YPdSn (space group No. 189)
functional: GGA-PBEsol
density of states within about 0.2 eV of the Fermi level: 0.358 states/eV per atom
shear modulus (Hill average): 46.04 GPa
Young's modulus (Hill average): 120.7 GPa
elastic constant C11: 170.2 GPa
elastic constant C12: 62.90 GPa
elastic constant C13: 91.35 GPa

La₂CoRh₂Ni (space group No. 12), uniaxial strain ε = +1.6% along [010]
functional: GGA-PBEsol
volume: 16.9 Å³/atom

HfAgSi (space group P-6m2)
functional: rSCAN
remark: doubtful: it includes the strain energy of another functional's geometry
formation energy: -0.23 eV/atom

Ca₂La₄Sn₂AsN (space group No. 139)
functional: MS0
formation energy: -0.89 eV/atom

t-LaVO₄
functional: HSE
lattice constant a: 7.465 Å
lattice constant c: 6.511 Å
density: 4.647 g/cm³
mean distance to the nearest neighbour: 1.830 Å
experimental value: a = 7.457, c = 6.548 Å (powder)

Zr₄AgGa (space group No. 97)
functional: PET-OMat-S (machine-learned potential)
elastic constant C44: 39.28 GPa
Poisson's ratio (Hill average): 0.372
longitudinal speed of sound in a polycrystal: 4.315 km/s
transverse speed of sound in a polycrystal: 1.950 km/s
elastic Debye temperature: 237.2 K

Ge₂BiInTe₅ (space group No. 8)
functional: MACE-MPA-0 (machine-learned potential)
formation energy: -0.16 eV/atom

MgTiO₃ (space group No. 62), keeping the MgSiO₃ lattice
functional: HSE
calculated smallest direct gap: 4.197 eV
experimental value: unstrained MgTiO3 (geikielite, R-3): band gap 3.7 eV

VWP₂ (space group No. 164)
functional: GGA-PBEsol
bulk modulus: 223 GPa

RbKPtC₂ (space group No. 156)
functional: PET-MAD-S 1.6 (machine-learned potential)
formation energy: -0.20 eV/atom

ordered Cd₀.₄Zn₀.₆Te (space group No. 119), shear strain of +1.2% between the [100] and [001] directions
functional: r²SCAN
remark: without LO-TO splitting
highest zone-center phonon frequency: 189 cm-1

Au₃In (space group No. 123)
functional: r²SCAN
formation energy: -0.12 eV/atom

AlNbO₄ (space group No. 13)
functional: B3PW91
remark: doubtful: it includes the strain energy of another functional's geometry
energy relative to the C2/m structure: 41.79 meV/atom

L12 MnPt₃
functional: r²SCAN
net magnetic moment: 1.16 μB/atom
experimental value: saturation moment per atom 1.01 μB (Cu3Au type, 0 K, ordered state)

InAl4N5 (space group R3m)
functional: HSE
calculated smallest direct gap: 2.520 eV
experimental value: Al0.8In0.2N (alloy, P63mc): band gap 4.24 eV (film, along c, 300 K, spectroscopic ellipsometry)

ordered Sr₀.₅Ca₀.₅HgSn (space group No. 156)
functional: GGA-PBEsol
density: 7.935 g/cm³
mean distance to the nearest neighbour: 2.995 Å
lattice constant a: 4.859 Å
lattice constant c: 7.843 Å
mean distance from the Hg site to its first shell of neighbours: 2.989 Å

PbCd5Se6 (space group R3)
functional: HSE
calculated band gap: 1.27 eV

La2Ag3AuSi4 (space group C222)
functional: r2SCAN+SOC
volume: 19.6 Å³/atom

Ca3AlO (space group Pm-3m)
functional: r²SCAN
volume: 22.4 Å³/atom

Ni2Ga2Al (space group P-3m1), +1% biaxial strain in the (0001) plane, other dimensions held
functional: SOGGA
density of states within about 0.2 eV of the Fermi level: 0.277 states/eV per atom
energy relative to the unstrained cell: 2.581 meV/atom
mean in-plane stress, positive in tension: 3.358 GPa

Au₂CuIn (space group No. 139)
functional: r2SCAN+rVV10
density of states within about 0.2 eV of the Fermi level: 0.261 states/eV per atom
mean Fermi velocity: 14.05 10⁵ m/s

SrLiBi (space group P-6m2)
functional: RPA@r2SCAN
formation energy: -0.89 eV/atom

ordered SrCdSi₀.₅Ge₀.₅ (space group No. 99)
functional: DFT-LDA
lowest optical phonon at the zone centre (negative if imaginary): 86.90 cm⁻¹

Ca₄Ir₂Pt₂C₃N (space group No. 69), keeping the Sr₄Ir₂Pt₂C₃N lattice
functional: r²SCAN
lowest optical phonon at the zone centre (negative if imaginary): 37.77 cm⁻¹

Rh₃PdGa₂ (space group No. 164)
functional: GGA-PBEsol
calculated band gap: 0.00 eV

Al₂Ga₂P₂BiSb (space group No. 25)
functional: GGA-PBEsol
elastic Debye temperature: 299.4 K

Na₂HOCl (space group No. 99)
functional: optB88-vdW
remark: doubtful
hole mass (harmonic mean over directions): 1.899 m_e

half-Heusler ScPtSb (space group F-43m)
functional: r²SCAN
lattice constant a: 6.357 Å
density: 9.357 g/cm³
mean distance to the nearest neighbour: 2.752 Å
experimental value: a = 6.312 Å (powder)

HfTa₂Pt₂S₁₀ (space group No. 12), (100) plane strained biaxially by +1.5%
functional: r2SCAN+D3(BJ)
lowest optical phonon at the zone centre (negative if imaginary): 42.69 cm⁻¹

Ti₄WV₃C₄ (space group No. 160)
functional: PET-OMAD-S (machine-learned potential)
formation energy: -0.56 eV/atom

La₃ZnN (space group No. 123)
functional: HSE
density of states within about 0.2 eV of the Fermi level: 0.766 states/eV per atom

SrAlInSnO₆ (space group No. 146), (112̄0) plane strained biaxially by +2%
functional: PET-OMat-S (machine-learned potential)
volume: 15.3 Å³/atom